{"compound": "Th3Tl5", "space_group": "Cmcm", "method": "MACE-MPA-0 (machine-learned potential)", "mean atomic volume [Å^3/atom]": 28.8}
{"compound": "Co7Pd3", "space_group": "P3m1", "system": "+0.5% uniaxial strain along [1-100]", "method": "PET-OMat-S (machine-learned potential)", "mean atomic volume [Å^3/atom]": 12.4}
{"compound": "Chevrel-phase Mo6PbS8", "system": "biaxially strained by +2.4% in the (0001) plane", "measured": "unstrained Mo6PbS8 (R-3): volume = 18.63 Å³/atom (diffraction)", "method": "PET-OMat-S (machine-learned potential)", "mean atomic volume [Å^3/atom]": 20.0}
{"compound": "Ge2STe", "space_group": "Cm", "system": "at 8 GPa", "method": "DFT-PBEsol", "mean atomic volume [Å^3/atom]": 20.1}